At the DFT (r2SCAN) level, CeRu3B2 in P6/mmm shows a volume of 13.1 Å³/atom. As measured, CeRu3B2 (P6/mmm) has a volume of 13.19 Å³/atom (diffraction).
At the hybrid DFT (HSE06) level, KTaB2O6 in Pmn2_1 shows a volume of 13.7 Å³/atom.
According to optB86b-vdW, Nb3S2 in I4/mmm has a volume of 17.1 Å³/atom.
According to DFT (r2SCAN), ZnInAsTe in I2_12_12_1 has a volume of 28.5 Å³/atom.
According to DFT (r2SCAN), ZnAlAsSe in Pmm2 has a volume of 22.8 Å³/atom.
According to vdW-DF-cx, LaPd3H6 in R3 has a volume of 9.8 Å³/atom.
According to DFT (r2SCAN), BaHf(BO3)2 in R-3 has a volume of 13.0 Å³/atom. When BaHf(BO3)2 (R3c) is measured, the volume is 13.00 Å³/atom (295 K, diffraction).
At the DFT (r2SCAN) level, CaPtIn2 in Cmcm shows a volume of 22.7 Å³/atom.
At the DFT (r2SCAN) level, W3B in Cmcm shows a volume of 13.3 Å³/atom.
According to DFT (r2SCAN), SrOsO3 in Pnma has a volume of 12.3 Å³/atom.
At the r2SCAN+rVV10 level, PbZrO4 in P2/c shows a volume of 13.0 Å³/atom.
According to vdW-DF3-opt2, Ta2NbMoTe8 in Pm has a volume of 26.0 Å³/atom.
According to r2SCAN+rVV10, Mg4Te3Se in P-4m2 has a volume of 31.4 Å³/atom.
According to rev-vdW-DF2, NdB in Cmcm has a volume of 20.2 Å³/atom.
According to r2SCAN+U, AlV2O6 in P2_1 has a volume of 9.6 Å³/atom.
According to rev-vdW-DF2, LiC2O2 in C2/m has a volume of 11.1 Å³/atom.
At the DFT (r2SCAN) level, NdAsO4 in I41/a shows a volume of 12.7 Å³/atom.
According to DFT (r2SCAN), Pd5SnP in P4/mmm has a volume of 15.6 Å³/atom.
According to vdW-DF-cx, Rh7Ir2 in P-31m has a volume of 13.7 Å³/atom.
At the hybrid DFT (HSE06) level, AgHg2GaSe4 in I-42m shows a volume of 27.2 Å³/atom.
According to DFT (r2SCAN), Mo12Co17 in R3m has a volume of 13.5 Å³/atom.
At the r2SCAN+rVV10 level, Al2GeSe in I-42d shows a volume of 23.5 Å³/atom.
At the r2SCAN+rVV10 level, InSb2Te4 in R-3m shows a volume of 31.7 Å³/atom.
At the DFT (r2SCAN) level, ScOsB2 in Pnma shows a volume of 11.3 Å³/atom.